Calculated properties

In<sub>3</sub>GaTe<sub>2</sub>Se<sub>2</sub> (space group C2) by PET-MAD-S 1.6 (machine-learned potential) -> formation energy per atom -0.48 eV per atom
TiVO<sub>4</sub> (space group Cmmm) by PBEsol -> lattice parameter along the a axis 6.440 Å, lattice parameter b 6.501 Å, c-axis length 2.875 Å, volumetric mass density 4.492 g/cm^3, ⟨d<sub>NN</sub>⟩ 1.919 Å, shortest interatomic distance d<sub>min</sub> 1.909 Å
2H-tungsten diselenide by PBE+D3(BJ) -> lattice parameter along the a axis 3.277 Å, c-axis length 12.77 Å [expt.: a = 3.28 Å]
WC-type tungsten mononitride(11-20) slab, 10.0 Å film by LDA -> density of states within about 0.2 eV of the Fermi energy 0.486 states/eV per atom
CdHgSeTe (space group P3m1) by r²SCAN (remark: doubtful: it includes the strain energy of another functional's geometry) -> formation energy per atom -0.43 eV per atom
SrPbZrNbO6 (space group P2/m) by MACE-MPA-0 (machine-learned potential) -> G<sub>H</sub> 58.93 GPa, Hill-averaged Young's modulus 155.4 GPa, highest Γ-point phonon frequency of the simulation cell 600.7 cm-1, ν (Hill average) 0.319, polycrystalline longitudinal sound velocity 5.720 km/s, shear sound speed (polycrystalline) 2.952 km/s
Mg<sub>4</sub>SnSi<sub>3</sub>N<sub>8</sub> (space group R3m) by PBE (remark: doubtful) -> hole effective mass (harmonic mean over directions) 1.572 m0
carbon, substitutional As (As<sub>C</sub>) in a sheet, 1 in 54 by r²SCAN+D3(BJ) -> electron work function 4.33 eV
TiSTe (space group P3m1), 2D slab, 1 layer by PBEsol -> calculated band-gap energy 0.00 eV
Ag<sub>2</sub>BrI (space group R3m) by PBEsol -> formation energy per atom -0.36 eV per atom
Mo<sub>2</sub>S<sub>3</sub>Se (space group Cm), 2D slab, 1 layer by HSE06@PBE -> calculated band-gap energy 2.23 eV [expt.: Mo2S3Se (alloy, P63/mmc): optical gap = 1.79 eV (1 layer, photoluminescence)]
HfZrSe<sub>4</sub> (space group P-3m1), Nb-on-Hf substitution (Nb<sub>Hf</sub>), under +1.5% of biaxial strain in the (0001) plane, 1 in 4 by PBE (remark: doubtful) -> total magnetic moment per cell 0.000 μ_B, largest atomic spin magnetic moment 0.000 μ_B
CoPd<sub>3</sub>(111) slab (space group Pm-3m), 8.9 Å film by LDA (VWN) -> spin polarization near the Fermi level -69.92 %, largest atomic spin magnetic moment 2.134 μ_B
GeSi<sub>2</sub>N<sub>4</sub>(010) slab (space group P2<sub>1</sub>/m), 7.4 Å film by PBE+D3(BJ) -> conduction band minimum below the vacuum level 4.67 eV
ZrTiSi<sub>4</sub>(010) slab (space group Amm2), 7.2 Å film by PBE -> surface energy per unit area 1.90 J/m2
α-quartz SiO2 (space group P3221) by HSE06@PBE -> calculated direct gap E<sub>g</sub>,dir 7.970 eV [expt.: SiO2 (P42/mnm): optical gap = 8.75 eV (single crystal, 290 K, optical absorption threshold)]
Sc<sub>2</sub>TiSiO<sub>7</sub>(010) slab (space group Cm), 4.4 Å film by PBE -> IP 5.30 eV
SnGe<sub>3</sub> (space group Fmm2), neutral missing Ge atom (v<sub>Ge</sub>) (next to 3 Ge and 1 Sn), 32-atom cell by PBE (remark: doubtful: a label or description may not fit the structure that was computed) -> density of states within about 0.4 eV of the Fermi energy 0.202 states/eV per atom
hafnium titanate(100) slab (space group Pmma), 7.8 Å film by HSE06 -> calculated band-gap energy 3.94 eV [expt.: HfTiO4 (orthorhombic, Pbcn): optical gap = 3.42 eV (film, as deposited, indirect allowed transition, XPS Hf:Ti 0.48:0.52, optical absorption)]
Ga<sub>5</sub>P<sub>4</sub>As(010) slab (space group Cm), 5.9 Å film by PBE -> ⟨d<sub>NN</sub>⟩ 2.376 Å, slab thickness between the outermost nuclei 4.543 Å, shortest interatomic distance d<sub>min</sub> 2.346 Å
gold(III) oxide (space group Fdd2), N-on-O substitution (N<sub>O</sub>) (2-fold site), 16.7% N by PBE -> calculated widest band gap in the vicinity of the Fermi level 0.959 eV, calculated energy gap between occupied and unoccupied states 0.959 eV
WZ aluminum arsenide(11-20) slab, 8.1 Å film by PBEsol -> calculated direct gap E<sub>g</sub>,dir 1.621 eV [expt.: bulk AlAs (zincblende, F-43m): smallest direct gap = 3.02 eV (300 K)]
Cu2FeGeS4 (space group Fmm2), Li substituting for Fe, 1 in 4 by PBE -> substitution energy -1.66 eV
B2 ruthenium aluminide(110) slab, 6.3 Å film by PBE -> electron work function 4.70 eV
GaAl<sub>5</sub>N<sub>6</sub> (space group P31m) by LDA (remark: doubtful: it includes the strain energy of another functional's geometry) -> formation energy per atom -1.53 eV per atom
HfSnS<sub>2</sub>Se<sub>2</sub> (space group P3m1), neutral missing S atom (v<sub>S</sub>) (next to 3 Hf), 24-atom cell by PBE+D3(BJ) (remark: doubtful: the moment doesn't fit the electron count, so bands are partly filled on this k-mesh) -> total magnetic moment per cell 1.543 μ_B, largest atomic spin magnetic moment 0.214 μ_B
Mg<sub>2</sub>SnGeO<sub>6</sub> (space group R3) by HSEsol -> calculated widest band gap in the vicinity of the Fermi level 4.551 eV, calculated energy gap between occupied and unoccupied states 4.551 eV
LiBaBi(10-10) slab (space group P-62m), 14.5 Å film by PBE -> surface energy per unit area 0.52 J/m2
CoIrNi<sub>6</sub>Ge<sub>4</sub>Si<sub>4</sub> (space group Pm) by PET-OMat-S (machine-learned potential) -> formation energy per atom -0.40 eV per atom
In<sub>2</sub>PAs(11-20) slab (space group R3m), 6.4 Å film by PET-OMAD-S (machine-learned potential) -> surface energy per unit area 0.63 J/m2
Y2TaNbO8 (space group C2), neutral O vacancy (site 3 of 4), 24-atom cell, from the pure elements by SevenNet-0 (machine-learned potential) -> defect formation energy 6.50 eV
Sb8Se5S7 (space group Pm) by PBEsol+D3 (remark: doubtful: it includes the strain energy of another functional's geometry) -> formation energy per atom -0.32 eV per atom